Formula	Space group	Case	Theory	Remark	Result	experimental value
PbSe	-	sheet	revTPSS	-	valence band maximum below the vacuum level 4.47 eV	-
ordered NbAs₀.₅P₀.₅	#7	-	PET-MAD-S 1.6 (machine-learned potential)	-	volume per atom 16.8 Å^3/atom	-
Al3GaP4	P-43m	-	GFN1-xTB (tight binding)	-	enthalpy of mixing ΔH_mix from the F4̄3m end members AlP and GaP -35.34 meV per atom	-
niobium diselenide (NbSe₂)	-	neutral selenium vacancy defect in a sheet, 36-atom cell	PBE	-	average DOS within approximately ±0.4 eV of the Fermi level 0.387 states/eV per atom	-
rock-salt TiN	Fm-3m	S substituting for N, 1 in 16	PBE	doubtful	substitutional energy 2.79 eV	-
3R-molybdenum diselenide	-	-	rev-vdW-DF2	-	calculated direct gap Eg,dir 1.485 eV	MoSe2 (P63/mmc): smallest direct gap 1.47 eV (single crystal, optical absorption)
In3Ga3P4As2	P3m1	S substituting for As (next to 4 In), 1 in 6	PBE	-	a 4.092 Å; unit-cell edge length c 20.35 Å; average bond length at the dopant site (4 nearest neighbors) 2.630 Å; lattice volume change on a per-atom basis 0.001 %	-
ordered PbS₀.₅Se₀.₅ (100)	#129	8.6 Å film	PBEsol	-	surface energy γ 0.34 J/m2	-
ordered Ga₀.₇₅Al₀.₂₅P₀.₇₅As₀.₂₅	#156	neutral gallium vacancy defect (next to 3 As and 1 P), 32-atom cell	r2SCAN	-	mean radial displacement of the defect's first coordination shell (positive outward) -0.106 Å; greatest distance moved by any host atom 0.164 Å	-
NaLiSb2Se4	Cm	(010) surface, 14.3 Å film	LDA	doubtful: it includes the strain energy of another functional's geometry	surface energy γ 0.34 J/m2	-
Ga1 In2 (001)	#139	18.9 Å film	PBE	-	average DOS within approximately ±0.2 eV of the Fermi level 0.415 states/eV per atom	-
PbCdI4	P3m1	neutral I vacancy (site 1 of 4), 24-atom cell	LDA	doubtful: the moment doesn't fit the electron count, so bands are partly filled on this k-mesh	total magnetization of the cell 0.889 Bohr magnetons; maximum atom-resolved spin moment 0.139 Bohr magnetons	-
LiAuSn	-	(10-10) film, about 8 Å thick, with Zn for the outermost Sn	PBE	-	work function Φ 4.42 eV	-
Ce1 O1 S1	#156	2D sheet, 2 layers	HSEsol	-	calculated band-gap energy 0.00 eV	-
Na1 Sb1 (001)	#14	16.7 Å film	PBEsol	doubtful: it includes the strain energy of another functional's geometry	surface energy γ 0.27 J/m2	-
Sn2GeSSe5	Cm	sheet, 3 layers	r2SCAN	doubtful	valence band maximum below the vacuum level 6.26 eV	-
Ge5 Si7	#156	-	PBEsol	-	calculated energy separation between the highest filled and lowest empty states 0.132 eV	-
S1 Se1 Zr1	#156	2D sheet, 3 layers	HSE06@PBE	doubtful: the k-mesh, or the interpolation on it, may be too coarse	valence band maximum below the vacuum level 6.08 eV	-
rutile vanadium dioxide (100)	#136	11.3 Å film	LDA	-	average DOS within approximately ±0.2 eV of the Fermi level 0.649 states/eV per atom	-
molybdenum phosphide (MoP)	#187	(112̄0) surface, 6.4 Å film	PBEsol	-	surface energy γ 2.65 J/m2	-
beta-Sn	I41/amd	(100) surface, 11.9 Å film	revPBE	doubtful: it includes the strain energy of another functional's geometry	surface energy γ 0.32 J/m2	Sn (I41/amd): mean surface energy 0.685 J/m² (in Sn vapour, wire stretching)
In4 N3 P1	#25	mercury atom occupying an indium lattice site (next to 4 N), 12.5% Hg	r2SCAN	-	calculated energy separation between the highest filled and lowest empty states 0.000 eV	-
Au1 In4 Pt1	#166	-	PBE	-	volume per atom 23.6 Å^3/atom	-
In2TeSe	Pmn21	-	PBEsol+D3(BJ)	doubtful: it includes the strain energy of another functional's geometry	E_form -0.29 eV/atom	-
potassium hexachloromolybdate(IV) (K₂MoCl₆)	#225	-	PET-OMat-S (machine-learned potential)	-	volume per atom 28.2 Å^3/atom	volume 26.55 Å³/atom (diffraction)
BiSb3Te6	-	neutral Te vacancy (site 3 of 6) in a sheet, 20-atom cell	LDA	-	work function Φ 4.55 eV	-
Cl6 Cs1 Rb1 Zr1	#216	-	PBEsol	-	volume per atom 29.9 Å^3/atom	-
Sc	-	(111) film, about 8 Å thick	PBEsol	-	work function Φ 3.56 eV	-
MgAgAs-type YAuPb (110)	-	14.3 Å film	PBEsol	-	work function Φ 3.87 eV	-
Si11C	Cm	-	PBEsol	-	average DOS within approximately ±0.4 eV of the Fermi level 0.093 states/eV per atom	-
C1 Si7	#115	neutral carbon vacancy defect, 32-atom cell	PBEsol	-	mean radial displacement of the defect's first coordination shell (positive outward) -0.002 Å; greatest distance moved by any host atom 0.359 Å	-
AuFeTe2	P-3m1	(10-10) surface, 10.7 Å film	PBEsol	doubtful	average DOS within approximately ±0.2 eV of the Fermi level 1.010 states/eV per atom	-